DFT results

Q: What does OFR2 give for Mg4GaSn in P4/mmm (remark: doubtful: it includes the strain energy of another functional's geometry)?
A: The ΔH_f is -0.2 eV per atom.

Task: estimate the LDA result for a HfNiGe(1 1 0) slab in F-43m, No. 216 (12.3 Å thick) (remark: doubtful: it includes the strain energy of another functional's geometry).
Answer: specific surface energy 2.5 J/m2

Task: estimate the HSE06 result for V substituting for Nb (site 3 of 3) in Ta7Nb5 in Cmmm (1 in 10).
Answer: mean density of states in a window of roughly ±0.4 eV centred on E_F 1.129 states/eV per atom

Q: What does r2SCAN give for a Rb2MgCl2I2(1 0 0) slab in I4/mmm, No. 139 (10.2 Å thick)?
A: The specific surface energy is 0.2 J/m2.

Experimentally, Rb2NaCrF6 (Fm-3m) has a volume of 14.91 Å³/atom (diffraction).
Q: What does SevenNet-0 (machine-learned potential) give for elpasolite Rb2NaCrF6?
A: The volume per atom is 16 Å3/atom.

Q: What does r2SCAN give for S_I in Cs2TaI6 in Fm-3m, No. 225 (1 in every 24 substituted)?
A: The lattice parameter along the a axis is 11.64 Å, the average distance from the impurity site to its closest neighbour is 2.180 Å and the per-atom volume change ΔV/V_0 is -0.620 %.

Q: What does MACE-MPA-0 (machine-learned potential) give for Ir substituting for Pt in PtPd6Au in P4/mmm (1 in 4)?
A: The energy of substitution is 0.6 eV.

Task: estimate the PBEsol result for a ScPdIn2(0 0 1) slab in Cmcm, No. 63 (10.9 Å thick).
Answer: mean density of states in a window of roughly ±0.2 eV centred on E_F 0.611 states/eV per atom